Cr₅Ir₄ [I4/mmm] / HSE06 hybrid DFT / volume 12.6 Å³/atom
Zn2Ga3Al3 [C2/m] / MACE-MPA-0 (machine-learned potential) / volume 16.8 Å³/atom
CoNi₂Cu₂ [I4mm] / EAM (force field) / volume 11.3 Å³/atom
TaW2SnS8 [Cm] / r²SCAN+D3(BJ) / volume 19.5 Å³/atom
SrMg₂PtGe [I4mm] / r2SCAN meta-GGA / volume 22.5 Å³/atom
CaMgP2Te3Se3 [P1] / rev-vdW-DF2 / volume 28.4 Å³/atom
niobium metal [Fd3̄m] / r²SCAN+SOC / volume 18.7 Å³/atom [expt.: Nb (Im-3m): volume = 18.56 Å³/atom (diffraction)]
Hf₄GaC₂Te [Amm2] / MACE-MPA-0 (machine-learned potential) / volume 16.9 Å³/atom